DFT results

SrCaAg2 (Fm-3m, no. 225) | HSE06 | density of states within about 0.2 eV of the Fermi energy: 0.729 states/eV per atom | Fermi-surface average of v_F: 6.264 10⁵ m/s | Hill-averaged shear modulus G_H: 13.63 GPa | polycrystalline Young's modulus (Hill): 35.47 GPa | second-order elastic constant C11: 48.17 GPa | second-order elastic constant C12: 20.52 GPa
Hf4VS6Se4 (P3m1) | r2SCAN+D3(BJ) | ρ_calc: 6.238 g/cm^3 | mean distance to the closest neighbouring atom: 2.542 Å | lattice parameter along the a axis: 3.627 Å | unit-cell parameter c: 29.75 Å | average nearest-neighbor distance at the 6-coordinate V site: 2.494 Å
Fr2CuCl5 (P4/mmm, no. 123) | PBEsol (remark: without LO-TO splitting) | highest Γ-point phonon frequency: 302 1/cm
CaAl2O4 (P21/m, no. 11), +0.8% isotropic strain within the (001) plane | SevenNet-0 (machine-learned potential) | energy relative to the unstrained structure: 1.441 meV atom⁻¹ | average in-plane stress (σ_xx + σ_yy)/2 (tensile > 0): 2.675 GPa
WMo3SSe7 (P3m1, no. 156), P = 3 GPa | r2SCAN+D3(BJ) (remark: without LO-TO splitting) | highest Γ-point phonon frequency: 446 1/cm
RuGe (P6/mmm) | r2SCAN+SOC | density of states within about 0.2 eV of the Fermi energy: 1.073 states/eV per atom
NaICl2 (C2/c, no. 15) | r2SCAN+D4 (remark: doubtful) | hole effective mass (harmonic mean over directions): 1.635 m₀
Ga3AlPAs3 (R3m, no. 160), +2.4% isotropic strain within the (11-20) plane | r2SCAN | average volume per atom: 23.0 A^3/atom
CuBC4N4 (P-43m), -1.2% biaxial strain in the (111) plane | r2SCAN | lowest optical-branch frequency at the BZ center (negative for an imaginary mode): 74.26 1/cm | mean electronic dielectric constant ε_∞: 3.137 | n_avg (long-wavelength limit, mean over directions): 1.771 | birefringence Δn (n_e − n_o): 0.020
SrPbWO6 (P312, no. 149) | PBEsol | θ_D^el: 284.1 K
Cd3Mg2STe4 (R3m, no. 160) | PBEsol | average volume per atom: 31.7 A^3/atom
AcHgO6I (P312, no. 149), +3% biaxial strain parallel to (0001), zero out-of-plane strain | DD-PBE0+SOC | computed bandgap: 3.52 eV
SrSnSSe (Pmm2) | TASK | computed smallest direct gap: 0.808 eV
BaPdGe3 (I4mm, no. 107), -3% [110] uniaxial strain | r2SCAN+D3(BJ)-ATM | density of states within about 0.2 eV of the Fermi energy: 0.365 states/eV per atom | energy relative to the unstrained structure: 6.155 meV atom⁻¹ | uniaxial stress (tension positive): -3.058 GPa
MgCd3Hg2S6 (P3m1, no. 156) | r2SCAN+D3(BJ)-ATM+SOC | average volume per atom: 24.8 A^3/atom
In3Ga3SSe5 (Cm, no. 8), +0.5% isotropic strain within the (001) plane | SevenNet-0+D3(BJ) (machine-learned potential) | energy relative to the unstrained structure: 0.217 meV atom⁻¹ | average in-plane stress (σ_xx + σ_yy)/2 (tensile > 0): 0.261 GPa
wurtzite CdSe (P63mc, no. 186) | PBEsol | average volume per atom: 28.1 A^3/atom; vs experimental value: volume 28.05 Å³/atom (diffraction)
α-PbO2-type SnO2 (Pbcn) | rev-vdW-DF2 | average volume per atom: 12.5 A^3/atom; vs experimental value: SnO2 (P42/mnm): volume 11.91 Å³/atom (diffraction)
MnP-type IrSi | PBEsol | average volume per atom: 14.0 A^3/atom; vs experimental value: volume 13.99 Å³/atom (diffraction)
Cs3TlF4 (R3m), -1% biaxial strain in the (0001) plane | r2SCAN | computed smallest direct gap: 5.093 eV
S (Cmcm, no. 63) | HSE06+D3 | lowest optical-branch frequency at the BZ center (negative for an imaginary mode): -78.38 1/cm
MnPd5 (Cmmm, no. 65) | PET-OMat-S (machine-learned potential) | average volume per atom: 15.2 A^3/atom
Ti4InO2S (P-6m2, no. 187), constrained to the Ti4InN2S lattice | r2SCAN | mean distance to the closest neighbouring atom: 2.261 Å | average nearest-neighbor distance at the 6-coordinate O site: 2.116 Å
Sc2S3 (R-3, no. 148) | r2SCAN+D3(BJ) | E_form: -2.28 eV/atom; vs experimental value: Sc2S3 (Fddd): formation enthalpy -1171.5 kJ/mol (298 K)